DFT results

Task: estimate the DFT-PBEsol result for orthorhombic silver copper sulfide (Cmcm, orthorhombic) (-2.4% axial strain in the [100] direction).
Answer: calculated bandgap energy 0.00 eV
When unstrained AgCuS (room-temperature orthorhombic (beta), Cmc21) is measured, the band gap is 0.9 eV (optical diffuse reflectance).

Task: estimate the DFT (r2SCAN) result for hexagonal LiTlIn2C2 (P-6m2, hexagonal).
Answer: calculated bandgap energy 0.00 eV

Q: What does DFT (LDA) give for trigonal indium(III) chloride (P-3m1, trigonal) (12 GPa)?
A: The calculated bandgap energy is 0.34 eV.

Q: What does HSE06@PBE give for orthorhombic ordered As2S2Te0.5Se0.5 (Imm2, orthorhombic)?
A: The calculated bandgap energy is 2.14 eV.